Computed values

We ran DFT (PBEsol) on the (001) surface of NbCuTe2 in P21/m (20.6 Å film) and found that its N(E) within ~0.2 eV of EF is 0.299 states/eV per atom.

We ran r2SCAN+D3(BJ) on SrPtPoO6(11-20) in P312, No. 149 (film thickness 8.1 Å) and found that its E_surf is 1.54 J/m^2.

When AgAu7Sn8Sb8 in P1, No. 1 is calculated with DFT (PBEsol), the cell volume per atom is 24.8 Å3/atom.

When neutral V_Co in ZrCo3Ni3Ge6 in P31m, No. 157 (vs. pure elements, 39 atoms/cell) is calculated with DFT (PBEsol), the ΔEf is 0.98 eV.

We ran r2SCAN+D3(BJ) on PtSSe in P-3m1 and found that its cell volume per atom is 19.9 Å3/atom.

When the (11-20) surface of YCuP in P-6m2 (5.8 Å film) is calculated with DFT (r2SCAN), the work function Φ is 3.78 eV.

We ran DFT (PBEsol) on Li_Sb in famatinite Cu3SbS4 in I-42m, No. 121 (sublattice concentration 1/4) and found that its N(E) within ~0.4 eV of EF is 0.499 states/eV per atom.

We ran PET-MAD-S 1.6 (machine-learned potential) on Ag4PdSn in C2 and found that its polycrystalline shear wave velocity is 1.580 km s⁻¹ and its Debye temperature derived from elastic moduli is 203.7 K.

When Sc_Mg in CsK3Mg2Pb2 in Pm, No. 6 (sublattice concentration 1/8) is calculated with hybrid DFT (HSE06) (remark: doubtful), the computed HOMO-LUMO gap is 0.000 eV.

We ran DFT (r2SCAN) on Sn_Al (14-fold site) in LuMn4Al8 in C2/m, No. 12 (sublattice concentration 1/16) and found that its unit-cell parameter a is 10.04 Å, its b lattice parameter is 8.731 Å, its lattice parameter c is 4.895 Å, its average bond length at the dopant site (14 nearest neighbors) is 2.897 Å and its ΔV/V (per-atom volumes) is 1.707 %.

When ScCu2Al(110) in Fm-3m, No. 225 (film thickness 8.7 Å) is calculated with AM05, the E_surf is 1.85 J/m^2.

We ran DFT (r2SCAN) on neutral V_Mo in Hf2MoFe3 in R-3m, No. 166 (vs. pure elements, 24 atoms/cell) (remark: not the ground state) and found that its ΔEf is 2.44 eV.

When the (110) surface of MgYPd2 in P4/mmm (4.8 Å film) is calculated with DFT (r2SCAN), the N(E) within ~0.2 eV of EF is 0.524 states/eV per atom.

When Mg15Y in P-6m2, No. 187 is calculated with r2SCAN+SOC, the N(E) within ~0.4 eV of EF is 0.454 states/eV per atom.

When Sr2OsH6(110) in Fm-3m, No. 225 (film thickness 10.7 Å) is calculated with BLYP, the EA is 1.89 eV.

We ran DFT-LDA on Ir_Hg in hexagonal HgO (sublattice concentration 1/12) and found that its computed largest energy gap near the Fermi level is 0.221 eV and its computed HOMO-LUMO gap is 0.000 eV. Experimentally, undoped HgO (Pnma) has a band gap of 1.9 eV (powder).

When the (001) surface of LaPdIn2 in Cmcm (14.9 Å film) is calculated with DFT (r2SCAN), the average nearest-neighbor distance is 2.872 Å, the slab thickness between the outermost nuclei is 13.96 Å and the minimum distance between any two atoms is 2.760 Å.

We ran r2SCAN+SOC on Zr3TaN in Pm-3m, No. 221 and found that its N(E) within ~0.4 eV of EF is 0.633 states/eV per atom.

We ran DFT (PBEsol) on neutral V_In (site 1 of 5) in In12SnBi3 in P4/mmm, No. 123 (32-atom host supercell) (remark: doubtful) and found that its N(E) within ~0.4 eV of EF is 0.475 states/eV per atom.

When MgTiTa2O8 in C2, No. 5 is calculated with DFT (r2SCAN), the computed largest energy gap near the Fermi level is 3.435 eV and the computed HOMO-LUMO gap is 3.435 eV.

We ran PET-OMAD-S (machine-learned potential) on neutral Zr_In (12-fold site) in ZrIrIn5 in P4/mmm, No. 123 (vs. pure elements, 28 atoms/cell) and found that its ΔEf is -0.29 eV.

We ran DFT-LDA on Rb2Cu2HfTe4 in C2/m and found that its N(E) within ~0.4 eV of EF is 0.147 states/eV per atom.

We ran r2SCAN+rVV10 on ZrNb2N3 in P-6m2 and found that its N(E) within ~0.4 eV of EF is 0.292 states/eV per atom.

When Mo substituting for Zn in wurtzite ZnO in P63mc (1 in 18) is calculated with hybrid DFT (HSE06) (remark: doubtful: it includes the strain energy of another functional's geometry), the ΔE_sub is 3.48 eV.

We ran r2SCAN+SOC on neutral Pd_Sn in Pd2CuSn in P4/mmm, No. 123 (vs. pure elements, 32 atoms/cell) and found that its ΔEf is 0.26 eV.

When the (11-20) surface of RbPdF6 in R-3m (7.7 Å film) is calculated with DFT (r2SCAN), the work function Φ is 9.13 eV.

We ran DFT (PBEsol) on YScGe2 in Pmc21, No. 26 and found that its min. optical phonon freq. at Γ (imag. as negative) is 91.39 cm⁻¹.

We ran hybrid DFT (HSE06) on neutral V_In (site 2 of 3) in In3Ga5P7As in Cm, No. 8 (32-atom host supercell) and found that its computed largest energy gap near the Fermi level is 1.390 eV and its computed HOMO-LUMO gap is 0.000 eV.

We ran DFT (r2SCAN) on Nb3N(001) in Pnma, No. 62 (film thickness 8.1 Å) and found that its E_surf is 2.69 J/m^2.

We ran PBEsol+D3 on RbNaHg2Br6(11-20) in R-3, No. 148 (film thickness 14.2 Å) (remark: doubtful: the cells may differ in a second way, such as a distortion that only some of them made, so their differences needn't come from the stated change) and found that its EA is 4.39 eV.

When VNiGa(110) in I4mm, No. 107 (film thickness 3.8 Å) is calculated with DFT (r2SCAN), the work function Φ is 4.57 eV.

When TaIr(100) in Pmma, No. 51 (film thickness 20.6 Å) is calculated with DFT (PBEsol), the E_surf is 2.61 J/m^2.